Within r2SCAN+rVV10, Al9CoRuMo [R3, No. 146] (remark: doubtful: the run may have ended in a false, metastable or unconverged electronic or spin state) is found to have a DOS near EF (about ±0.4 eV) of 0.314 states/eV per atom and a DOS spin polarization near EF of -39.89 %.

SnTi2 [P63/mmc, No. 194] was studied in DFT (PBEsol), where its DOS near EF (about ±0.4 eV) equals 0.912 states/eV per atom.

Within HSE06 hybrid DFT, neutral v_N (site 2 of 7) in Al4Ga4N7As [Cm, No. 8] (32-atom supercell) is found to have a DOS near EF (about ±0.4 eV) of 0.062 states/eV per atom.

Within DFT (PBEsol), W_Zr in Ni2ZrSi2 [P4/nmm, No. 129] (1 out of 8) is found to have a substitution energy E_sub of 3.24 eV.

Within r2SCAN meta-GGA, Ti6Pb2O [P-3m1] is found to have a formation energy of -0.78 eV per atom.

Within HSE06 hybrid DFT, a neutral O vacancy (3-fold site) in RbAmCO5 [P63/mmc] (48-atom cell) is found to have a M_tot per cell of 24 μ_B and a largest single-site spin moment (m_max) of 3.466 μ_B.

Within r2SCAN+D3(BJ)-ATM, the (100) surface of SnCuCa [P4/nmm, No. 129] (4.4-Å-thick slab) is found to have a theoretical energy gap of 0.00 eV.

Sb_S in ordered PtS0.25Se1.5Te0.25 [P1, No. 1] (1 out of 4) was studied in r2SCAN+rVV10, where its lattice parameter a equals 3.765 Å, its b lattice parameter equals 6.521 Å, its lattice constant c equals 11.12 Å, its mean distance between the dopant and its 3 nearest neighbours equals 2.656 Å and its relative change in volume per atom equals 0.473 %.

The (100) surface of Al3AsSb2 [I-4m2] (6.4 Å film) was studied in r2SCAN meta-GGA, where its valence band maximum below the vacuum level equals 5.15 eV.

When Ga0.8Al0.2N (alloy, P63mc) is measured, the band gap is 3.81 eV (film, photoluminescence peak). Within HSE06 hybrid DFT, ordered Ga0.8Al0.2N [Imm2, No. 44] is found to have a theoretical widest band gap in the vicinity of the Fermi level of 3.403 eV and a theoretical energy gap between occupied and unoccupied states of 3.403 eV.

Within rVV10, MoO2Cl2 [Pmc21, No. 26] is found to have a volume of 24.3 A^3/atom.

Within r2SCAN meta-GGA, CdPb3SSe3 [Cm, No. 8] is found to have a formation energy of -0.67 eV per atom.

Within DFT (PBEsol), the (110) surface of Ti3Rh2Pd [P4/mmm] (6.1 Å film) is found to have a DOS near EF (about ±0.2 eV) of 1.130 states/eV per atom.

Within r2SCAN meta-GGA, Cs_Ba in Sn3Pd4LaBa2 [C222, No. 21] (1 out of 6) is found to have a lattice parameter a of 6.825 Å, a b lattice parameter of 6.839 Å, a lattice constant c of 11.14 Å, a mean distance between the dopant and its 17 nearest neighbours of 3.715 Å and a relative change in volume per atom of 0.530 %.

Within TM, neutral v_Ba (14-fold site) in In5Ba3 [P63/mmc, No. 194] (Ba-rich case, periodic cell with 32 atoms) (remark: doubtful: it includes the strain energy of another functional's geometry) is found to have an E_form of 2.50 eV.

Within GAM, the (101) surface of ScYAs [P4/nmm, No. 129] (14.4-Å-thick slab) (remark: doubtful: it includes the strain energy of another functional's geometry) is found to have a surface energy per unit area of 1.57 J m⁻².